Calculated properties

We ran DFT-PBEsol on FeTi2S2Se2 (C2/m) (10 GPa) and found that its volume is 15 Å³ per atom.
We ran SevenNet-l3i5 (machine-learned potential) on ordered InGa0.5Al0.5Se3 (P-6m2) and found that its volume is 26 Å³ per atom.
When CsCl-type CoAl is calculated with DFT-PBE, the volume is 12 Å³ per atom.
We ran PET-MAD-S 1.6 (machine-learned potential) on IrRu3GeSi3 (R3) (4.5 GPa) and found that its volume is 13 Å³ per atom.
We ran DFT-PBEsol on CsCl-type CsI (Pm-3m) (-3.6% biaxial strain in the (110) plane) and found that its volume is 43 Å³ per atom. In the lab, unstrained CsI (Pm-3m) shows a volume of 47.62 Å³/atom (diffraction).
When Hf2Ti2C3N (R3m) (+1.6% [1-100] uniaxial strain) is calculated with DFT-PBEsol, the volume is 11 Å³ per atom.
We ran DFT-PBEsol on Al2Te3 (Cc) and found that its volume is 31 Å³ per atom.
We ran PET-OMat-S (machine-learned potential) on pre-perovskite PbTiO3 (I4/m) (+3% biaxial strain in the (001) plane) and found that its volume is 16 Å³ per atom. Measurements on unstrained PbTiO3 (I4/m) find a volume of 14.65 Å³/atom (293 K, diffraction).
When PbSiC2 (P3m1) is calculated with SevenNet-l3i5 (machine-learned potential), the volume is 14 Å³ per atom.
We ran rev-vdW-DF2 on CdI2-type FeBr2 (P-3m1) (-1% [11-20] uniaxial strain) and found that its volume is 24 Å³ per atom. Measurements on unstrained FeBr2 (P-3m1) find a volume of 25.63 Å³/atom (293 K, diffraction).
We ran DFT-r2SCAN on YNbCoAu (Amm2) and found that its volume is 19 Å³ per atom.
We ran DFT-PBE on MnP-type NiGe (biaxially strained by -3.6% in the (001) plane) and found that its volume is 14 Å³ per atom. Experiment gives unstrained NiGe (Pnma) a volume of 13.40 Å³/atom (diffraction).
We ran DFT-PBE on Hf3N2 (R3m) (+0.8% biaxial strain in the (10-10) plane) and found that its volume is 14 Å³ per atom.
When Be (Im-3m) is calculated with DFT-PBE, the volume is 8 Å³ per atom. In experiments on Be (P63/mmc), the volume is 8.11 Å³/atom (diffraction).
We ran DFT-PBEsol on AgCuPdSb (F-43m) and found that its volume is 16 Å³ per atom.
We ran DFT-PBEsol on Li2O (Fm-3m) and found that its volume is 8 Å³ per atom. In experiments on Li2O (Fm-3m), the volume is 8.26 Å³/atom (diffraction).